DFT results

SnInTa$_{2}$S$_{4}$ (P$\bar{6}$m2) | PET-OMat-S (machine-learned potential) | mean atomic volume: 21.5 Å3/atom
ordered Ge$_{1.5}$Sn$_{1.5}$N$_{4}$ (C2) | GGA-PBE | mean atomic volume: 13.5 Å3/atom
half-Heusler MgAuSn (F-43m) | MACE-MPA-0 (machine-learned potential) | mean atomic volume: 23.0 Å3/atom [observed: volume 21.95 Å³/atom (diffraction)]
ordered W$_{0.25}$Mo$_{0.75}$Te$_{2}$ (Pmm2), -2% equibiaxial strain in (010) | rVV10 | mean atomic volume: 25.8 Å3/atom
Ge3Si3N8 (Pm) | GGA-PBE | mean atomic volume: 11.7 Å3/atom
Pt3TeSe5 (P3m1) | r2SCAN+rVV10 (remark: doubtful: it relaxed to a cell whose proportions differ from the given one's by over 8%) | mean atomic volume: 21.7 Å3/atom
CoFeB$_{2}$ (Imma) | PET-OMat-S (machine-learned potential) | mean atomic volume: 7.9 Å3/atom
rutile SnO$_{2}$, +3% equibiaxial strain in (001) | MS2 | mean atomic volume: 12.6 Å3/atom [observed: unstrained SnO2 (P42/mnm): volume 11.91 Å³/atom (diffraction)]
Al$_{4}$AsPSb$_{2}$ (Pm), under an applied pressure of 1.5 GPa | CHGNet 0.3.0 (machine-learned potential) | mean atomic volume: 24.8 Å3/atom
Pb$_{2}$SnS$_{3}$ (Immm), +1.5% equibiaxial strain in (001) | PET-MAD-S 1.6 (machine-learned potential) | mean atomic volume: 26.6 Å3/atom
ordered PbS$_{0.8}$Se$_{0.2}$ (I4/mmm), under an applied pressure of 4.5 GPa | LDA | mean atomic volume: 24.0 Å3/atom
Ni$_{3}$Co$_{18}$Ho$_{5}$B$_{4}$ (P6/mmm) | GGA-PBE | mean atomic volume: 12.5 Å3/atom